C16 Zr₂Ni | MACE-MPA-0 (machine-learned potential) | V/N: 18.7 Å^3/atom; vs experiment: volume 18.47 Å³/atom (diffraction)
trigonal Sn₃Si (P3m1) | GFN1-xTB (tight binding) | V/N: 30.7 Å^3/atom
monoclinic SnGe₂STe₂ (Cm), uniaxially strained by +2% along [010] | MACE-MPA-0 (machine-learned potential) | V/N: 28.1 Å^3/atom
monoclinic Al₆TeSe₂S₃ (Cm) | PBE+D3(BJ) | V/N: 23.9 Å^3/atom